DFT results

(11-20)-oriented HgZnSSe surface in #156, 8.0 Å thick film | DFT-PBE (remark: doubtful: it includes the strain energy of another functional's geometry) | surface energy: 0.12 J m-2
BiSbS₃ in #160, 2D form, thickness of 2 layers | DFT-HSE06 | calculated band gap Eg: 1.07 eV
AgAuF4 in I4/mcm | PBEsol+D3(BJ) | mean atomic volume: 14.0 Å³ per atom [lab value: volume = 15.12 Å³/atom (diffraction)]
ordered MoSe₁.₅Te₀.₅ in #156, neutral Se monovacancy (site 3 of 3), 24-atom supercell, referenced to the pure elements | PBE+D3(BJ) | ΔEf: 3.37 eV
Ga7FeSe8 in P3m1, close pair | MACE-MPA-0+D3(BJ) (machine-learned potential) | pairwise interaction energy ΔE_int (positive = repulsive): 0.113 eV
thiospinel magnesium thiochromite | DFT-r2SCAN | maximum site-projected spin moment: 3.066 Bohr magnetons
(11-20)-oriented ordered AlP₀.₅As₀.₅ surface in #156, 3.9 Å thick film | DFT-PBEsol | VBM depth below vacuum: 5.86 eV
KNa₄Ba intermetallic in #187 | PBE+D3 | DOS near EF (about ±0.4 eV): 0.746 states/eV per atom
BST50 in #44, neutral O monovacancy (site 2 of 3), supercell of 30 atoms | DFT-PBE | mean outward NN displacement Δr around the defect: 0.079 angstrom | largest host-atom relaxation distance: 0.121 angstrom
(010)-oriented CrB-type zirconium monosilicide surface, 19.8 Å thick film | DFT-PBE | E_vac − EF: 3.16 eV
alpha-tungsten carbide, Mo incorporated on the W sublattice, 25% Mo doping | LAK | DOS near EF (about ±0.4 eV): 0.145 states/eV per atom
iron, slab cut parallel to the (0001) plane, ca. 10 Å thick, outermost iron exchanged for ruthenium | DFT-PBEsol | DOS near EF (about ±0.2 eV): 1.207 states/eV per atom | spin polarization ratio near the Fermi energy: -1.43 %